ω-tungsten diboride by DFT-LDA => calculated band gap 0.00 eV; vs experiment: band gap = 0 eV (metallic, no gap)
Al3CoCr2 [P4/mmm] by HISS (remark: not the ground state; doubtful: it relaxed to a cell whose proportions differ from the given one's by over 8%) => bulk modulus 111 GPa
Mg2HgZnSe4 [P3m1] by DD-PBE0 => calculated band gap 1.64 eV
I6SnSr2 [C2/m], (001) plane strained biaxially by +3% by r²SCAN+D3(BJ) => volume 46.1 Å³/atom
Al5AsSb4 [R3m] by mBJ => calculated band gap 1.07 eV
L12 Pt3In [Pm-3m], +3.6% uniaxial strain along [001] by GGA-PBEsol => lowest optical phonon at the zone centre (negative if imaginary) 93.13 cm⁻¹
As2HfTi2Zr [I4mm], at a pressure of 5 GPa by GGA-PBEsol => density of states within about 0.2 eV of the Fermi level 0.486 states/eV per atom
BaZn2GaSi [I4mm] by GGA-PBEsol (remark: without LO-TO splitting) => top optical phonon 274 cm-1